Li2PbGeS4 [I-42m, no. 121], silicon incorporated on the germanium sublattice, substituted fraction x = 1/4 by DFT (r2SCAN) → lattice parameter along the a axis 6.503 Å, length of lattice vector c 7.847 Å, mean dopant–neighbour distance over the 4 closest atoms 2.133 Å, atomic volume change ΔΩ/Ω0 -0.737 %
Ga6P5As [Pm, no. 6], germanium incorporated on the gallium sublattice (site 5 of 6), 8.33% Ge doping by DFT-PBEsol → lattice parameter along the a axis 6.739 Å, lattice parameter b 3.876 Å, length of lattice vector c 9.471 Å, mean dopant–neighbour distance over the 4 closest atoms 2.394 Å, atomic volume change ΔΩ/Ω0 0.562 %
Ag3AsSe4 [I-42m], Cd substituting for Ag (site 1 of 2), 1 in 12 by DFT (r2SCAN) → lattice parameter along the a axis 6.032 Å, length of lattice vector c 11.58 Å, mean dopant–neighbour distance over the 4 closest atoms 2.666 Å, atomic volume change ΔΩ/Ω0 0.898 %
Ga2NP [P3m1], Al substituting for Ga (next to 1 N), 1 in 18 by DFT-PBEsol → lattice parameter along the a axis 3.502 Å, length of lattice vector c 5.839 Å, average distance from the dopant atom to the nearest neighboring atom 1.878 Å, atomic volume change ΔΩ/Ω0 -0.056 %
Ge4S7Se [P3m1, no. 156], phosphorus incorporated on the sulfur sublattice (site 2 of 7), 3.57% P doping by PBE+D3(BJ) → lattice parameter along the a axis 3.428 Å, length of lattice vector c 23.07 Å, mean dopant–neighbour distance over the 3 closest atoms 2.436 Å, atomic volume change ΔΩ/Ω0 -0.406 %
TiMoAl4 [C2/m, no. 12] by DFT-PBEsol → lattice parameter along the a axis 7.829 Å, lattice parameter b 7.708 Å, length of lattice vector c 6.361 Å, density 4.590 g/cm^3, average nearest-neighbour interatomic distance 2.633 Å, ∠(a, c) of the conventional cell 108.4 °
Ru2NiAl3 [Cmmm, no. 65], iron incorporated on the ruthenium sublattice, 25% Fe doping by DFT-PBEsol → lattice parameter along the a axis 4.076 Å, lattice parameter b 12.25 Å, length of lattice vector c 2.992 Å, mean dopant–neighbour distance over the 14 closest atoms 2.690 Å, atomic volume change ΔΩ/Ω0 -2.186 %
Si5Ge3 [P-43m] by DFT-PBEsol → lattice parameter along the a axis 5.513 Å, density 3.551 g/cm^3, average nearest-neighbour interatomic distance 2.375 Å, Ge–neighbour distance averaged over the 4 closest atoms 2.395 Å
Cr3Si-type Nb3Sb, germanium incorporated on the antimony sublattice, substituted fraction x = 1/8 by DFT (r2SCAN) → lattice parameter along the a axis 5.266 Å, mean dopant–neighbour distance over the 12 closest atoms 2.898 Å, atomic volume change ΔΩ/Ω0 -0.870 %
ZrCuSn2 [P4/nmm, no. 129] by DFT-PBEsol → lattice parameter along the a axis 4.134 Å, length of lattice vector c 9.148 Å, density 8.332 g/cm^3, average nearest-neighbour interatomic distance 2.786 Å, minimum interatomic distance 2.611 Å; vs measured: a = 4.135 Å
MoVS2Se2 [P-6m2, no. 187], chlorine incorporated on the sulfur sublattice, substituted fraction x = 1/8 by PBE+D3(BJ) → lattice parameter along the a axis 3.210 Å, length of lattice vector c 12.15 Å, mean dopant–neighbour distance over the 3 closest atoms 2.445 Å, atomic volume change ΔΩ/Ω0 0.765 %
HfZr2N3 [P-3m1, no. 164], niobium incorporated on the zirconium sublattice (site 2 of 3), 25% Nb doping by DFT (r2SCAN) → lattice parameter along the a axis 3.203 Å, length of lattice vector c 15.75 Å, mean dopant–neighbour distance over the 6 closest atoms 2.269 Å, atomic volume change ΔΩ/Ω0 -1.887 %
In2AlN3 [Cmc21] by DFT-PBE → lattice parameter along the a axis 3.405 Å, lattice parameter b 17.92 Å, length of lattice vector c 5.516 Å, density 5.893 g/cm^3, average nearest-neighbour interatomic distance 2.039 Å, Al–neighbour distance averaged over the 4 closest atoms 1.943 Å
InS [R3m, no. 160] by PBE+D3(BJ) → lattice parameter along the a axis 3.880 Å, length of lattice vector c 24.11 Å
GeSc2Te4 [I-4m2, no. 119] by DFT-PBEsol → lattice parameter along the a axis 5.826 Å, length of lattice vector c 11.52 Å, density 5.715 g/cm^3, average nearest-neighbour interatomic distance 2.881 Å, minimum interatomic distance 2.849 Å
CrSiTe3 [R-3], Al substituting for Si, 1 in 6 by PBE+D3(BJ) → lattice parameter along the a axis 6.797 Å, length of lattice vector c 19.16 Å, mean dopant–neighbour distance over the 4 closest atoms 2.549 Å, atomic volume change ΔΩ/Ω0 -1.794 %
W4S5Te3 [P3m1, no. 156], tantalum incorporated on the tungsten sublattice (site 4 of 4), substituted fraction x = 1/12 by PBE+D3(BJ) → lattice parameter along the a axis 3.276 Å, length of lattice vector c 25.34 Å, mean dopant–neighbour distance over the 6 closest atoms 2.462 Å, atomic volume change ΔΩ/Ω0 -0.064 %
ZrPtSe4 [P-3m1, no. 164], antimony incorporated on the platinum sublattice, substituted fraction x = 1/4 by PBE+D3(BJ) → lattice parameter along the a axis 3.733 Å, length of lattice vector c 11.28 Å, mean dopant–neighbour distance over the 6 closest atoms 2.694 Å, atomic volume change ΔΩ/Ω0 2.080 %
Al4N3P [Amm2] by DFT-PBEsol → lattice parameter along the a axis 3.262 Å, lattice parameter b 6.651 Å, length of lattice vector c 9.311 Å
Hf3TiN4 [I4/mmm, no. 139] by DFT-PBE → lattice parameter along the a axis 4.482 Å, length of lattice vector c 8.949 Å
PdCu2O4 [C2/c, no. 15], phosphorus incorporated on the oxygen sublattice, substituted fraction x = 1/16 by DFT-PBEsol → lattice parameter along the a axis 7.616 Å, lattice parameter b 10.21 Å, length of lattice vector c 5.377 Å, mean dopant–neighbour distance over the 3 closest atoms 2.214 Å, atomic volume change ΔΩ/Ω0 2.692 %
AlN [Fm-3m, no. 225], sulfur incorporated on the nitrogen sublattice, substituted fraction x = 1/27 by DFT-PBE → lattice parameter along the a axis 4.127 Å, mean dopant–neighbour distance over the 6 closest atoms 2.241 Å, atomic volume change ΔΩ/Ω0 3.759 %
Ba2HfZrO6 [P4/mmm, no. 123], fluorine incorporated on the oxygen sublattice (next to 1 Hf and 1 Zr), 8.33% F doping by DFT (r2SCAN) → lattice parameter along the a axis 4.188 Å, length of lattice vector c 8.478 Å, mean dopant–neighbour distance over the 2 closest atoms 2.259 Å, atomic volume change ΔΩ/Ω0 1.021 %
GaSe, tellurium incorporated on the selenium sublattice in a sheet, substituted fraction x = 1/18 by DFT (r2SCAN) → lattice parameter along the a axis 3.786 Å, geometric thickness (center to center of the outermost atoms) 5.008 Å, mean dopant–neighbour distance over the 3 closest atoms 2.635 Å, relative change in area per atom 0.923 %